[rev-vdW-DF2] TaGe2 in I4/mmm, +2% uniaxial strain along [100] (remark: without LO-TO splitting): maximum zone-center phonon frequency (no LO-TO splitting) = 217 cm^-1
[DFT-PBE] rock-salt lithium bromide (remark: without LO-TO splitting): maximum zone-center phonon frequency (no LO-TO splitting) = 142 cm^-1 [experiment: LiBr (Fm-3m): highest zone-centre phonon 171 cm⁻¹ (film, 295 K, far-infrared transmission minimum)]
[DFT-PBE] HfZrO4 in P-4m2 (remark: without LO-TO splitting): maximum zone-center phonon frequency (no LO-TO splitting) = 637 cm^-1
[DFT-PBE] orthorhombic ordered Mg₀.₅Cd₀.₅S₀.₇₅Se₀.₂₅ in No. 65, (010) in-plane biaxial strain of -2% (remark: without LO-TO splitting): maximum zone-center phonon frequency (no LO-TO splitting) = 304 cm^-1